[HSE06] WTa2O8 in Cm, ε_biax = +0.75% in the (001) plane: calculated Eg (direct) = 3.548 eV, strain energy Es = 2.552 meV atom⁻¹, ⟨σ∥⟩ (tension positive) = 3.979 GPa
[HSE06] MgSrBaTe3 in Cmcm: calculated Eg (direct) = 2.493 eV
[HSE06] RhK2O2F in P-3m1: calculated Eg (direct) = 3.701 eV
[LDA] Be2SSe in P-4m2, 4 GPa: calculated Eg (direct) = 2.369 eV
[mBEEF] YFrSe2 in R-3m, uniaxial strain ε = -1.6% along [11-20]: calculated Eg (direct) = 2.890 eV
[DD-r2SCANH] Ra2NaO6Br in Fm-3m, cell parameters taken from NaRa2O6I: calculated Eg (direct) = 3.709 eV
[GW (G0W0@HSE06)] ZnBe2MgS4 in P-42m, ε_biax = -1% in the (001) plane: calculated Eg (direct) = 4.857 eV
[HSE06] CdCaO2 in R-3m: calculated Eg (direct) = 3.914 eV; vs observed: Cd0.5Ca0.5O (alloy, Fm-3m): optical gap 2.83 eV
[HSE06] TaYN2O in Pmc21: calculated Eg (direct) = 3.046 eV; vs observed: TaYN2O (alloy, Pnma): band gap 2.1 eV (diffuse reflectance)
[HSE06] Ga3In3Y2N8 in P3m1, cell parameters taken from Sc2In3Ga3N8: calculated Eg (direct) = 1.845 eV
[CAM-B3LYP] CdMgLi2N2 in R3m, cell parameters taken from Li2MgZnN2: calculated Eg (direct) = 5.231 eV
[HSE12+SOC] Zn3CdS4 in P-4m2: calculated Eg (direct) = 3.164 eV; vs observed: Cd0.25Zn0.75S (alloy, P63mc): band gap 3.2 eV (film, optical absorption)